DFT results

According to r2SCAN, N substituting for O (site 2 of 4) in SrPbTi2O6 (Pmm2) (8.33% N) has a lattice constant a of 3.939 Å, a lattice constant b of 7.894 Å, a lattice constant c of 3.981 Å, a mean distance from the doped site to its 2 nearest neighbours of 2.032 Å and a change in volume per atom of 0.455 %. According to MACE-MPA-0 (machine-learned potential), Co3NiSi2 (Pm) has a formation energy of -0.48 eV/atom. Experiment gives NiFe (alloy, Fm-3m) a saturation moment per atom of 1.64 μB (magnetic induction). According to RPBE, NiFe (P-6m2) has a magnetic moment of 1.59 μB/atom. According to PET-OMAD-S (machine-learned potential), a neutral missing iridium atom in NbRu2Ir (P4/mmm) (relative to the pure elements, supercell of 32 atoms) has a formation energy of 3.09 eV. When SnS (Pnma) is measured, the formation enthalpy is -24.3 kcal/mol, or -0.527 eV/atom (298 K). At the LDA level, α-SnS (Pnma) shows a formation energy of -0.60 eV/atom. According to PBE, the (10-10) TiMoN2 surface (P-3m1) (9.8 Å thick film) has a work function of 4.16 eV. In the lab, AlN (wurtzite, P63mc) shows an electron affinity of 1.9 eV (298 K). At the PBEsol level, the (10-10) surface of wurtzite AlN (P63mc) (8.1 Å film) shows an electron affinity of 3.17 eV. According to SevenNet-0 (machine-learned potential), the (101) surface of SrNi2As2 (I4/mmm) (11.6 Å film) has a surface energy of 0.57 J/m2. According to PBEsol, the (100) surface of AgCu2Cl3 (I-4m2) (7.5 Å film) has an electron affinity of 4.34 eV. At the PBEsol level, the (110) surface of HfMoN2O2 (C2/m) (7.5 Å film) shows an ionization potential of 6.72 eV. According to PBE, a 2D sheet of CuSe (P4/nmm) (N = 2 layers) has a density of states within about 0.2 eV of the Fermi level of 0.718 states/eV per atom. At the PBEsol level, Cd2AlGa3S8 (C2) shows a formation energy of -0.77 eV/atom. At the LDA level, Al2AsBi (R3m) shows a theoretical band gap of 0.00 eV. According to WC, a (110) thin film of FePt (about 8 Å thick, with nickel in place of the outermost iron) has a density of states within about 0.2 eV of the Fermi level of 0.865 states/eV per atom, a spin polarisation near the Fermi level of -24.03 % and a largest spin moment on one atom of 3.056 μB. At the PET-OMat-S (machine-learned potential) level, a neutral missing silicon atom (site 3 of 10) in GeSi5 (P3m1) (48-atom supercell, Si-rich conditions) shows a formation energy of 3.21 eV. According to PBE, a neutral O vacancy (next to 2 Zr) in Pb2ZrTiO6 (Amm2) (30-atom cell, from the pure elements) (remark: doubtful: it includes the strain energy of another functional's geometry) has a formation energy of 4.87 eV. At the PW91 level, the (111) NiAs2 surface (Fm-3m) (16.7 Å thick film) (remark: doubtful: it includes the strain energy of another functional's geometry) shows a surface energy of 0.54 J/m2. At the PBE level, the (001) WMoC surface (P2_12_12) (18.1 Å thick film) shows a work function of 4.34 eV. According to PBE, the (100) barite-type BaSeO4 surface (9.2 Å thick film) has an electron affinity of 2.18 eV. At the PBE level, CsAuICl2 (Fmmm) shows a formation energy of -1.02 eV/atom. According to PBE+D3(BJ), the (100) B2Te5 surface (I4/m) (16.0 Å thick film) has an electron affinity of 4.32 eV. According to MACE-MPA-0 (machine-learned potential), the (11-20) TaSiC2 surface (P6_3mc) (4.8 Å thick film) has a surface energy of 1.78 J/m2. At the PET-OMat-S (machine-learned potential) level, Al2B2P3N (P3m1) shows an elastic constant C44 of 63.77 GPa and a highest zone-centre vibration of the computed cell of 846.6 cm⁻¹. According to PBE, the (010) ZrHfO4 surface (Pmmn) (3.5 Å thick film) (remark: doubtful: it includes the strain energy of another functional's geometry) has a surface energy of 0.91 J/m2.